Calculated properties

r2SCAN+rVV10 predicts that Ag2GeTe2S in No. 36 has a Wulff shape flatness of 1.48, a surface area fraction of the dominant form on the equilibrium crystal shape of 33 % and an area-weighted mean surface energy from the Wulff construction of 0.308 J m-2. DFT-r2SCAN gives a (201) slab of Nb36IrSi23 in No. 25 a surface energy σ of 2.4 J m-2. RPA, on RPBE's structures gives a (010) slab of Co2Si-type Ni2Ge a ΔE_ads of CO at the RPA level of -1.06 eV. DFT-r2SCAN gives SrInAlTe4 in P4/nbm an atomic volume of 36 Å³/atom. r2SCAN+D4 gives a (001) slab of ordered GeSe0.5S0.5 in No. 26 a surface energy σ of 0.2 J m-2. DFT-r2SCAN gives KAu4Sn2 in No. 140 an atomic volume of 24 Å³/atom. In the lab, KAu4Sn2 (I-4c2) shows a volume of 22.86 Å³/atom (diffraction). DFT-r2SCAN predicts that Zr2TiO6 in No. 136 has an atomic volume of 12 Å³/atom. DFT-r2SCAN predicts that C14 TiZn2 has a net spin moment of 0.5 μB/atom. DFT-r2SCAN predicts that a dilute P solute in V3GaC in Cmcm has a solution energy of P of -2.23 eV, an enthalpy of solution of P at saturation of 0.23 eV and a relaxation volume of the P solute of -4.4 Å3. DFT-r2SCAN predicts that a (1-11) slab of Na8Tl7Ni8(BF4)F44 in No. 1 (remark: may be polar) has a surface energy σ of 0.4 J m-2. DFT-r2SCAN predicts that Cs4Ca3F10 in I4/mmm has a ρ of 4.18 g cm⁻³, a ΔE vs. competing phases of 0 meV atom⁻¹ and an energy of cohesion of 4.68 eV/atom. DFT-r2SCAN gives SrPd2Al5 in No. 71 a net spin moment of 0.0 μB/atom.